Q: What does DD-r2SCANH with spin-orbit coupling give for InTeCl (C2/m)?
A: The theoretical energy gap is 2.11 eV.

Q: What does an optimally tuned hybrid with spin-orbit coupling give for ReZrNaH6 (F-43m)?
A: The theoretical energy gap is 2.39 eV.

Q: What does HSE06 hybrid DFT give for V5Rb3O14 (P31m)?
A: The theoretical energy gap is 3.49 eV.

Task: estimate the r2SCAN meta-GGA result for AlAuSe2 (Cc).
Answer: theoretical energy gap 1.87 eV

Task: estimate the r2SCAN+rVV10 result for PbTl2Se2 (R-3m).
Answer: theoretical energy gap 0.36 eV

Task: estimate the r2SCAN+rVV10 result for sulvanite-type TaCu3Se4.
Answer: theoretical energy gap 1.74 eV
Experimentally, it has a band gap of 2.43 eV (powder, optical absorption).

Task: estimate the HSE06 hybrid DFT result for LiRbS (P4/nmm).
Answer: theoretical energy gap 3.83 eV

Q: What does r2SCAN meta-GGA give for NaAuTe (P63/mmc)?
A: The theoretical energy gap is 0.00 eV.

Task: estimate the r2SCAN+rVV10 result for Li2SiO3 (Ama2).
Answer: theoretical energy gap 4.21 eV

Q: What does HSE06 hybrid DFT give for PbAgSF (P4/nmm)?
A: The theoretical energy gap is 2.23 eV.

Task: estimate the r2SCAN meta-GGA result for GaPdO2 (R-3m).
Answer: theoretical energy gap 0.00 eV

Q: What does HSE06 hybrid DFT give for Tl9SbTe3S3 (P1)?
A: The theoretical energy gap is 0.89 eV.

Task: estimate the HSE06 hybrid DFT result for AuCdSeCl (C2/m).
Answer: theoretical energy gap 1.55 eV

Q: What does HSE06 hybrid DFT give for CdTl2Se4 (I-4)?
A: The theoretical energy gap is 0.91 eV.
Experiment gives it a band gap of 0.84 eV (thiogallate type).

Task: estimate the HSE06 hybrid DFT result for In2ZnSe4 (R3m).
Answer: theoretical energy gap 0.73 eV
When In2ZnSe4 (defect chalcopyrite, I-4) is measured, the band gap is 1.82 eV (photoelectric).

Q: What does r2SCAN+rVV10 give for SnBaS2 (P21/c)?
A: The theoretical energy gap is 1.32 eV.
When it is measured, the band gap is 2.4 eV (monoclinic).